DFT results

orthorhombic LiMn<sub>2</sub>O<sub>4</sub> [Pmc2<sub>1</sub>] / r2SCAN+U / volume: 9.7 Å³ per atom [measured: LiMn2O4 (Fd-3m): volume 9.98 Å³/atom (diffraction)]
trigonal Na<sub>2</sub>PdBr<sub>6</sub> [P-31m] / r2SCAN+rVV10 / volume: 27.3 Å³ per atom
tetragonal BaZnF<sub>4</sub> [I4<sub>1</sub>/a] / r2SCAN+rVV10 / volume: 16.3 Å³ per atom [measured: BaZnF4 (Cmc21): volume 14.83 Å³/atom (150 K, diffraction)]
Mn2O3(OH) [Pm] / r2SCAN+U / volume: 9.0 Å³ per atom
LiCrGeO4 [Pnma] / r2SCAN+U / volume: 10.1 Å³ per atom
tetragonal MnCoGa<sub>2</sub> [I4/mmm] / r2SCAN / volume: 13.1 Å³ per atom [measured: MnCoGa2 (Fm-3m): volume 12.47 Å³/atom (diffraction)]
rhombohedral NaZn<sub>4</sub>SbAs<sub>2</sub> [R-3m] / r2SCAN / volume: 21.7 Å³ per atom
trigonal UW<sub>2</sub>C<sub>2</sub> [P-3m1] / r2SCAN / volume: 13.1 Å³ per atom [measured: UW2C2 (P4/m): volume 10.87 Å³/atom (diffraction)]
monoclinic AgO [P2<sub>1</sub>/c] / r2SCAN / volume: 13.5 Å³ per atom [measured: volume 13.33 Å³/atom (diffraction)]
rhombohedral CuMgScS<sub>3</sub> [R3m] / r2SCAN+rVV10 / volume: 17.9 Å³ per atom
CaCu5-type YCo<sub>5</sub> / PBE / volume: 13.8 Å³ per atom [measured: volume 13.88 Å³/atom (diffraction)]
monoclinic LiLu<sub>5</sub>S<sub>8</sub> [C2/m] / r2SCAN / volume: 22.7 Å³ per atom